DFT results

Calculations on a (100)-oriented CdHgS2 surface in Pmn2_1 (4.2 Å film) with LDA yield an ionization energy of 6.04 eV. Calculations on a (11-20)-oriented CuPt-ordered InGaSb2 surface in R3m (9.1 Å film) with PBEsol yield an ionization energy of 4.64 eV. Calculations on a (100)-oriented Zn3SeTe2 surface in Imm2 (4.2 Å film) with PBEsol yield an ionization energy of 5.50 eV. With r2SCAN, we obtain for a (110) film of Ge2N2O (about 9 Å thick, with As for the outermost N) an ionization energy of 5.64 eV. Calculations on a (001)-oriented scheelite-type AgO4I surface (5.8 Å film) with PBEsol yield an ionization energy of 6.98 eV. With PBE+D3(BJ), we obtain for a 2D form of In3TeSeS in Cm (1 layer) an ionization energy of 5.80 eV. With PBE+D3(BJ), we obtain for a (0001)-oriented corundum-type diindium trioxide surface (7.3 Å film) an ionization energy of 6.43 eV. In the lab, In2O3 (Ia-3) shows an ionisation energy of 8.15 eV. With r2SCAN, we obtain for a 2D form of BiSbSeTe2 in R3m (2 layers) (remark: doubtful) an ionization energy of 4.92 eV. With HSE06@PBE, we obtain for a (001)-oriented rock-salt zinc monoxide surface (10.8 Å film) an ionization energy of 6.58 eV. As measured, ZnO (P63mc) has an ionisation energy of 7.82 eV (photoemission threshold). Calculations on a (11-20)-oriented wurtzite gallium monoarsenide surface (6.0 Å film) with PBEsol yield an ionization energy of 5.35 eV. As measured, GaAs (F-43m) has an ionisation energy of 5.56 eV. With PBEsol, we obtain for a (10-10)-oriented hexagonal cadmium(II) selenide surface (15.2 Å film) an ionization energy of 5.74 eV. When CdSe (P63mc) is measured, the ionisation energy is 6.65 eV. Calculations on a 2D form of Sb2SSeTe in R3m (2 layers) with HSE06 (remark: doubtful) yield an ionization energy of 6.13 eV. Calculations on the (001) surface of scheelite-type PbWO4 in I41/a (8.9 Å film) with PBE0@PBE yield an ionization energy of 8.11 eV. Calculations on a (100)-oriented GeSiO4 surface in P-42_1m (4.4 Å film) with PBE yield an ionization energy of 7.88 eV. Calculations on a sheet of SnGeSe4 in C2/m (2 layers) with LDA yield an ionization energy of 5.90 eV. With WC, we obtain for a (100)-oriented Ga5P2As3 surface in Imm2 (5.9 Å film) an ionization energy of 5.12 eV. Calculations on a (001)-oriented titanium(IV) oxide surface in Pnma (18.1 Å film) with PBE yield an ionization energy of 6.59 eV. Experiment gives TiO2 (P42/mnm) an ionisation energy of 7.57 eV (single crystal, (001) face, UPS work function plus XPS valence-band edge). With PBEsol, we obtain for a (11-20)-oriented InAlSb2 surface in P3m1 (8.9 Å film) an ionization energy of 4.92 eV. Calculations on a (11-20)-oriented aluminum(III) oxide surface in R3m (4.5 Å film) with r2SCAN yield an ionization energy of 6.65 eV. Calculations on a 2D form of ZrSn2S6 with LDA yield an ionization energy of 6.81 eV. Calculations on a 2D form of germanium(II) telluride with SCAN yield an ionization energy of 4.39 eV. Calculations on a 2D form of beta-plumbous oxide (2 layers) with r2SCAN+rVV10 yield an ionization energy of 4.96 eV. With LDA, we obtain for a 2D form of ZrSSe in Cm (2 layers) (remark: doubtful) an ionization energy of 6.29 eV. With PBE, we obtain for a slab cut parallel to the (110) plane of aluminium nitride (about 11 Å thick, with B for the outermost Al) an ionization energy of 6.67 eV.